Calculated properties

| crystal | space group | system | functional | result | experiment |
|---|---|---|---|---|---|
| SnSi2Ge3 | Cm, #8 | vanadium substituting for tin, 1 in every 5 substituted | DFT (PBEsol) | a-axis length 6.997 Å; unit-cell parameter b 12.12 Å; c 3.928 Å; average of the 4 shortest interatomic distances from the doping site 2.456 Å; volumetric strain based on volume per atom -2.048 % | - |
| Ta2NbN3 | Cm | C substituting for N (next to 1 Nb and 5 Ta), 11.1% C | DFT (PBEsol) | a-axis length 7.655 Å; unit-cell parameter b 2.939 Å; c 5.836 Å; average of the 6 shortest interatomic distances from the doping site 2.217 Å; volumetric strain based on volume per atom 0.517 % | - |
| Cs4NCl | P-43m | - | DFT (PBEsol) | a-axis length 7.175 Å | - |
| RhCo | R-3m, #166 | - | DFT (PBE) | a-axis length 2.647 Å; c 12.73 Å; density 10.44 g/cm³; average nearest-neighbour interatomic distance 2.615 Å; minimum distance between any two atoms 2.615 Å | - |
| Ba2ZrTiO6 | Fm-3m, #225 | nitrogen substituting for oxygen, 16.7% N doping | DFT (PBE) | a-axis length 8.308 Å; average of the 2 shortest interatomic distances from the doping site 2.126 Å; volumetric strain based on volume per atom 2.089 % | - |
| MgZnAl4O8 | I-4m2 | Cd substituting for Al, 1 in 8 | DFT (PBEsol) | a-axis length 5.803 Å; c 8.234 Å; average of the 6 shortest interatomic distances from the doping site 2.181 Å; volumetric strain based on volume per atom 4.269 % | - |
| GeSSe | - | gallium substituting for germanium (next to 2 S and 4 Se) in a sheet, 1 in every 16 substituted | DFT (PBE) | a-axis length 3.511 Å; unit-cell parameter b 6.144 Å; z_max − z_min of the atomic positions 3.145 Å; average of the 6 shortest interatomic distances from the doping site 2.556 Å; change in the in-plane area per atom -0.386 % | - |
| NbWS2Te2 | Cm | - | r²SCAN+D3(BJ) | a-axis length 12.99 Å; unit-cell parameter b 3.437 Å; c 5.964 Å; density 7.525 g/cm³; average nearest-neighbour interatomic distance 2.525 Å; lattice parameter β (conventional cell) 98.84 deg | - |
| zirconium titanate | Pmmm, #47 | - | r2SCAN meta-GGA | a-axis length 3.126 Å; unit-cell parameter b 6.689 Å; c 6.729 Å; density 4.794 g/cm³; average nearest-neighbour interatomic distance 2.009 Å; avg. distance from Zr to its 6 NNs 2.070 Å | ZrTiO4 (orthorhombic, Pbcn): density = 5.15 g/cm³ (theoretical density from unit cell) |
| In2GaAlO6 | R3, #146 | zirconium substituting for aluminum, 1 in every 4 substituted | DFT (PBE) | a-axis length 5.294 Å; c 14.41 Å; average of the 6 shortest interatomic distances from the doping site 2.104 Å; volumetric strain based on volume per atom 3.927 % | - |
| SnSi2 | Imm2, #44 | - | DFT (PBE) | a-axis length 4.137 Å; unit-cell parameter b 12.41 Å; c 5.871 Å; density 3.854 g/cm³; average nearest-neighbour interatomic distance 2.455 Å; minimum pair distance r_min (H atoms omitted) 2.368 Å | - |
| KLaZr2O6 | I-42m, #121 | - | r2SCAN meta-GGA | a-axis length 5.746 Å; c 8.416 Å; density 5.456 g/cm³; average nearest-neighbour interatomic distance 2.203 Å; avg. distance from Zr to its 6 NNs 2.101 Å | - |
| MgZnO2 | P3m1, #156 | aluminum substituting for magnesium (site 2 of 3), 16.7% Al doping | DFT (PBEsol) | a-axis length 3.251 Å; c 15.69 Å; average of the 4 shortest interatomic distances from the doping site 1.873 Å; volumetric strain based on volume per atom 0.865 % | - |
| Ir2PtCu2Al3 | Cmm2, #35 | manganese substituting for platinum, 1 in every 4 substituted | DFT (PBE) | a-axis length 5.406 Å; unit-cell parameter b 7.574 Å; c 5.431 Å; average of the 12 shortest interatomic distances from the doping site 2.693 Å; volumetric strain based on volume per atom -0.081 % | - |
| dinickel silicide | Pnma, #62 | - | DFT (PBEsol) | a-axis length 4.907 Å; unit-cell parameter b 3.703 Å; c 7.011 Å; density 7.585 g/cm³; average nearest-neighbour interatomic distance 2.302 Å; minimum distance between any two atoms 2.292 Å | a = 5.007 Å (powder XRD at room temperature, on the paper's own axes), density = 7.4 g/cm³ (300 K) |
| 6H-silicon carbide | P63mc, #186 | boron substituting for carbon (site 1 of 3), 1 in every 24 substituted | DFT (PBEsol) | a-axis length 3.089 Å; c 15.22 Å; average of the 4 shortest interatomic distances from the doping site 1.951 Å; volumetric strain based on volume per atom 0.902 % | - |
| lithium hydrosulfide | Pmc21, #26 | - | r2SCAN meta-GGA | a-axis length 6.089 Å; unit-cell parameter b 3.921 Å; c 7.835 Å | a = 6.149, b = 3.938, c = 7.834 Å (diffraction, on the paper's own axes) |
| half-Heusler ZrCoBi | - | iron substituting for cobalt, 25% Fe doping | DFT (PBEsol) | a-axis length 6.157 Å; average of the 8 shortest interatomic distances from the doping site 2.671 Å; volumetric strain based on volume per atom 0.812 % | - |
| α-Al2O3 | R-3c | - | DFT (PBE) | a-axis length 4.811 Å; c 13.12 Å | a = 4.759 Å (α (corundum)) |
| MnCo | Pm-3m | - | r2SCAN meta-GGA | a-axis length 2.843 Å | - |
| rutile SnO2 | P42/mnm | F substituting for O, under +2% of biaxial strain in the (001) plane, 1 in 16 | DFT (PBEsol) | a-axis length 4.857 Å; c 3.233 Å; average of the 3 shortest interatomic distances from the doping site 2.237 Å; volumetric strain based on volume per atom 1.712 % | - |
| Co2NiSi6 | P-3m1 | Mn substituting for Co, 12.5% Mn | DFT (PBE) | a-axis length 3.808 Å; c 9.326 Å; average of the 8 shortest interatomic distances from the doping site 2.328 Å; volumetric strain based on volume per atom 0.562 % | - |
| Ge2Si | P21/m | P substituting for Si, 1 in 8 | DFT (PBE) | a-axis length 4.046 Å; unit-cell parameter b 6.530 Å; c 10.50 Å; average of the 4 shortest interatomic distances from the doping site 2.428 Å; volumetric strain based on volume per atom 0.252 % | - |
| LiHgP | R3m | under +3% of biaxial strain in the (111) plane | DFT (PBE) | a-axis length 4.486 Å; c 10.52 Å | - |